First-principles data

| Crystal | Symmetry | Case | Theory | Result | experimental value |
|---|---|---|---|---|---|
| Al2S2IBr | Cm | shear strain of +2.4% between the [010] and [100] directions | DSH | theoretical E_g (direct) 4.036 eV | - |
| Y2CsRbSe4 | P-6m2 | - | hybrid DFT (HSE06) | theoretical E_g (direct) 3.591 eV | - |
| AlLaPAs | R3m | cell parameters taken from TlAlPAs | sX-LDA | theoretical E_g (direct) 1.552 eV | - |
| alpha-SnS | Pnma | +1.5% isotropic strain within the (001) plane | HISS | theoretical E_g (direct) 2.058 eV; energy difference ΔE with respect to the unstrained lattice 1.411 meV/atom; ⟨σ_∥⟩ (tension positive) 0.582 GPa | unstrained SnS (orthorhombic, Pnma): smallest direct gap 1.3 eV (approximate) |
| Mg2Pb4S3Se3 | C2/m | cell parameters taken from Pb4Cd2S3Se3 | r2SCAN-L | theoretical E_g (direct) 1.075 eV | - |
| TaNa2RbSe4 | I-42m | pressure: 2 GPa | DFT (PBEsol) | theoretical E_g (direct) 1.931 eV | - |
| CdI2-type MgCl2 | - | - | HSE06+D3(BJ) | theoretical E_g (direct) 7.013 eV | MgCl2 (R-3m): band gap 9.2 eV |
| ZnMgO2 | P-6m2 | pressure: 1.5 GPa | DFT (LDA) | theoretical E_g (direct) 1.937 eV | ZnMgO2 (alloy, P63mc): band gap 4.5 eV (film) |
| Rb2Na2SSe | P4mm | - | DD-RSH-CAM | theoretical E_g (direct) 3.164 eV | - |
| TiZrN2O | C2/m | - | hybrid DFT (HSE06) | theoretical E_g (direct) 1.883 eV | - |
| Zn2AcPN4 | I-42m | +2.25% isotropic strain within the (100) plane | SCAN0 | theoretical E_g (direct) 3.898 eV | - |
| CuAg3Cl4 | I-42m | +2.4% isotropic strain within the (100) plane | hybrid DFT (HSE06) | theoretical E_g (direct) 2.137 eV; energy difference ΔE with respect to the unstrained lattice 1.304 meV/atom; ⟨σ_∥⟩ (tension positive) 0.341 GPa | - |
| PdBaF6 | Fm-3m | - | GW (G0W0@r2SCAN) | theoretical E_g (direct) 6.478 eV | - |
| thortveitite-type In2Si2O7 | - | under uniaxial strain of -2.4% in the [010] direction | GW (G0W0@r2SCAN) | theoretical E_g (direct) 5.446 eV | - |
| ZrTi2Ni3Si3 | P3m1 | +3% biaxial strain in the (0001) plane, other dimensions held | hybrid DFT (HSE06) | theoretical E_g (direct) 1.432 eV | - |
| orthorhombic InYO3 | - | +1.6% isotropic strain within the (010) plane | LDA (VWN) | theoretical E_g (direct) 2.630 eV | - |
| CuBC4N4 | P-43m | under biaxial strain of -2.4% in the (001) plane, other dimensions fixed | GW (G0W0@r2SCAN) | theoretical E_g (direct) 5.377 eV | - |
| rutile GeO2 | P42/mnm | under uniaxial strain of -2% in the [110] direction | r2SCAN-L | theoretical E_g (direct) 1.911 eV | unstrained GeO2 (rutile, P42/mnm): band gap 4.68 eV |
| BaSiP2O8 | C2/m | -3% [010] uniaxial strain, lateral dimensions fixed | hybrid DFT (HSE06) | theoretical E_g (direct) 7.465 eV | - |
| Ca2ZnO2ClBr | I4mm | on the lattice of Sr2ZnO2ClBr | DFT (PBEsol) | theoretical E_g (direct) 3.204 eV | - |
| RuTaLiGe | F-43m | - | hybrid DFT (HSE06) | theoretical E_g (direct) 2.235 eV | - |
| SnSi3 | Cm | - | DFT (r2SCAN) | theoretical E_g (direct) 0.762 eV | - |
| Al7GaN8 | Cmmm | +2% isotropic strain within the (001) plane | DFT (LDA) | theoretical E_g (direct) 3.226 eV | - |
| BeCd3S2Se2 | R3m | +1% biaxial strain in the (10-10) plane | evGW0@r2SCAN | theoretical E_g (direct) 1.876 eV | - |
| AlB3N4 | P-4m2 | under biaxial strain of +3.6% in the (001) plane, other dimensions fixed | B1WC | theoretical E_g (direct) 4.467 eV | - |
| LiSc2NbO6 | R3 | +4.5% biaxial strain in the (0001) plane | PBEsol0+SOC | theoretical E_g (direct) 5.946 eV; energy difference ΔE with respect to the unstrained lattice 45.54 meV/atom; ⟨σ_∥⟩ (tension positive) 13.70 GPa | - |
| Tl2SCl4IBr | I4mm | - | DFT (PBEsol) | theoretical E_g (direct) 1.386 eV | - |
| GeC | P42/mnm | cell parameters taken from SiC | r2SCAN+SOC | theoretical E_g (direct) 2.906 eV | - |
| Cd2ZnSe3 | I-4m2 | - | hybrid DFT (HSE06) | theoretical E_g (direct) 1.689 eV | Cd2ZnSe3 (alloy, P63mc): band gap 1.99 eV (295 K, photoluminescence) |
| BaCdCO3F2 | P63/m | - | HSE03 | theoretical E_g (direct) 5.276 eV | - |
| PbO2 | I4/m | -4.5% uniaxial strain along [110], other dimensions held | hybrid DFT (HSE06) | theoretical E_g (direct) 1.864 eV; energy difference ΔE with respect to the unstrained lattice 10.34 meV/atom; applied uniaxial stress (σ > 0 for tension) -4.270 GPa | - |
| Ga2In3P2As3 | C2 | - | hybrid DFT (HSE06) | theoretical E_g (direct) 1.131 eV | - |